Calculated properties

## K₂PtF₄ in I4/mmm, on the lattice of K2NiF4
PBEsol results
mean nearest-neighbor separation: 2.170 Å
mean Pt-site bond distance (CN = 6): 2.070 Å

## TiPtPd₂Si₄ in Pm
PET-OMAD-S (machine-learned potential) results
B0: 157 GPa

## YB6 in Pm-3m
PBE results
ν (Hill average): 0.300
polycrystalline longitudinal sound velocity: 8.615 km s⁻¹
aggregate shear-wave velocity VS: 4.603 km s⁻¹
Debye temperature ΘD from the average sound velocity: 714.7 K
observed: Debye temperature = 706 K (CaB6-type cubic, single crystal, calorimetric, low-temperature specific heat)

## wurtzite gallium mononitride in P6₃mc, +3.6% biaxial strain in the (0001) plane, other dimensions held
Stillinger-Weber (force field) results
lowest Γ-point phonon frequency excluding acoustic modes (imaginary reported as negative): 170.2 cm-1

## Bi₂O₂Se (bismuth oxyselenide) in I4/mmm, -2.4% uniaxial strain along [001], other dimensions held
PBEsol results
elastic strain energy: 4.744 meV atom⁻¹
uniaxial tensile stress (negative in compression): -3.287 GPa

## ZrS₂ (zirconium disulphide), two-dimensional crystal
PET-OMat-S (machine-learned potential) results
ΔHf: -1.56 eV/atom

## BaMn₂Nb₂O₉ in Cmc2₁
PBE+U results
highest spin moment of any atom: 3.970 Bohr magnetons

## Cs₂SnCdCl₆ in P4/mmm
LDA results
remark: without LO-TO splitting
highest optical phonon frequency at Γ: 264 cm-1

## cubic lead(II) zirconate
rVV10 results
ν (Hill average): 0.286
polycrystalline longitudinal sound velocity: 5.817 km s⁻¹
aggregate shear-wave velocity VS: 3.182 km s⁻¹
Debye temperature ΘD from the average sound velocity: 430.5 K

## PbSiP2 in P3m1, at 2 GPa
LDA results
remark: without LO-TO splitting
highest optical phonon frequency at Γ: 525 cm-1

## Sn₂PtS₂Se₄, two-dimensional crystal, +0.8% biaxial strain in its plane
GLLB-SC results
calculated direct gap Eg,dir: 2.032 eV

## Mg₃Zn₂CdSe₆ in P31m
MACE-MPA-0 (machine-learned potential) results
Hill shear modulus: 18.71 GPa
Young's modulus (Voigt–Reuss–Hill average): 49.59 GPa
elastic constant C11: 74.81 GPa
elastic constant C12: 38.56 GPa
elastic constant C13: 29.40 GPa
elastic constant C33: 81.24 GPa

## HfVTiN3 in P3m1
PET-OMat-S (machine-learned potential) results
lowest Γ-point phonon frequency excluding acoustic modes (imaginary reported as negative): 121.3 cm-1

## Ta₂NbN₃ in P6̄
WC results
remark: doubtful: it includes the strain energy of another functional's geometry
ΔHf: -1.34 eV/atom

## Cu₂Ag₅In₃ in Pm, at 3 GPa
r2SCAN results
atomic volume: 17.8 Å3/atom

## ScGeSbTe₄ in I4̄m2
PET-OMAD-S (machine-learned potential) results
lowest Γ-point phonon frequency excluding acoustic modes (imaginary reported as negative): -61.42 cm-1